DFT results

Crystal	Space group	Case	Functional	Remark	Result	lab value
monoclinic EuCO3 (europium(II) carbonate)	P2_1/m	-	r²SCAN+rVV10	-	theoretical density 5.49 g/cm³; ΔE vs. competing phases 19 meV per atom; cohesive energy (E_coh) 6.15 eV per atom	-
trigonal CsYS2O8	P-3	-	HSE06	-	calculated smallest direct gap 7.46 eV; theoretical density 3.08 g/cm³; ΔE vs. competing phases -30 meV per atom	-
rhombohedral lithium tin tantalum sulfide LiSnTa2S4	R-3m	-	r²SCAN+rVV10	-	magnetic moment per atom 0.0 Bohr magnetons per atom	-
tetragonal erbium nickel arsenide ErNi4As2	P4_2/mnm	-	r2SCAN	-	mismatch between the occupied Ni d states and those of Pd 0.60 eV	-
monoclinic AgSe2O5	C2/c	-	PBEsol	-	frontier d-band width W 1.11 eV; maximum hopping amplitude t_max of the frontier d bands 0.222 eV; spread of the on-site energies of the frontier d orbitals 0.00 eV	-
BaZn2N2	I4/mmm	-	r²SCAN+rVV10	-	theoretical density 6.82 g/cm³; cohesive energy (E_coh) 3.43 eV per atom	-
trigonal Ta2BAs2	P-3m1	-	r²SCAN+rVV10	-	calculated energy gap 0.0 eV	-
hexagonal thallium vanadium molybdenum sulfide TlVMo3S8	P-6m2	-	r²SCAN+rVV10	-	bulk modulus B 43 GPa	-
monoclinic Yb2Si2O7 (ytterbium disilicate)	C2/m	-	r2SCAN	-	calculated energy gap 1.0 eV	-
Cd2SiO4	I-42d	-	PBE	-	magnetic moment per atom 0.0 Bohr magnetons per atom	-
EuClF	P4/nmm	-	the Hubbard-I limit (on PBEsol, with multiplets scaled to measurement)	-	f-ion valence in the Hubbard-I approximation 2	-
tetragonal lead gold fluoride PbAu2F8	I4/m	-	HSE06	-	calculated energy gap 3.8 eV	-
KNa2TlBr4	Imma	-	r²SCAN+rVV10	-	mean atomic volume 31 Å^3/atom	-
Cr2IrB2	Cmmm	-	r2SCAN	-	mean atomic volume 10 Å^3/atom	-
BaLaCuMnO6	F-43m	-	r2SCAN	-	theoretical density 6.94 g/cm³; cohesive energy (E_coh) 5.35 eV per atom	-
beta-sodium ferrite	-	-	a study of an altermagnet's splitting in HSE06 (with r²SCAN+rVV10's k-mesh correction)	from a coarse k-mesh	HSE06-calculated average altermagnetic (AM) splitting of opposite-spin bands 0.020 eV	-
trigonal Sc2OCl	P-3m1	-	HSE06+D3	-	magnetic moment per atom 0.0 Bohr magnetons per atom	-
tetragonal sodium zinc hydride Na2ZnH4	I-4	-	r2SCAN	-	mean atomic volume 16 Å^3/atom	-
hexagonal MnGe (manganese monogermanide)	P6_3/mmc	NSP calculation	r2SCAN	-	formation energy 0.3 eV per atom	-
trigonal cesium cobalt tantalum oxide Cs3Co2TaO8	P-3m1	-	r²SCAN+U	-	formation energy -1.8 eV per atom	-
NaLuO2	Fd-3m	-	r²SCAN+rVV10	-	formation energy -3.1 eV per atom	-
rhombohedral scandium zirconium tantalum boride ScZrTaB6	R3m	-	r2SCAN	-	mean atomic volume 10 Å^3/atom	-
cubic Ni-Au-Zn compound NiAuZn2	Fm-3m	-	r2SCAN	-	calculated energy gap 0.0 eV	-
monoclinic lead lanthanum rhenium oxide PbLa2ReO6	C2	NSP calculation	r2SCAN	-	calculated smallest direct gap 1.17 eV	-
cubic potassium indium bromide K3InBr4	Pm-3m	-	r²SCAN+rVV10	-	formation energy -1.7 eV per atom	-
hexagonal Ca-Ir-Al compound Ca2Ir3Al	P6_3/mmc	-	r2SCAN	-	mean atomic volume 18 Å^3/atom	-
SrV2O6	Cmc21	no spin	r²SCAN+rVV10	-	shear modulus μ 34.1 GPa; Young's modulus 82.7 GPa	-
orthorhombic MnBF5	Cmc2_1	-	r²SCAN+U	-	maximum local magnetic moment 4.13 μ_B; μ_0M_s 0.00 T; energy by which FM order is favored over the best competing order -12 meV per magnetic atom	-
tetragonal Ba2TiO4 (barium orthotitanate)	I4/mmm	-	r²SCAN+rVV10	-	formation energy -3.3 eV per atom	Ba2TiO4 (P21/c): formation enthalpy -2243 kJ/mol, or -3.321 eV per atom
Ba2SiSe4	P21/m	-	r2SCAN	-	magnetic moment per atom 0.0 Bohr magnetons per atom	-
GdC4	C2/m	-	r2SCAN	-	energy by which FM order is favored over the best competing order -24.3 meV per magnetic atom	-
monoclinic rubidium silver gold bromide Rb2AgAuBr6	C2/m	-	r²SCAN+rVV10	-	mean atomic volume 31 Å^3/atom	-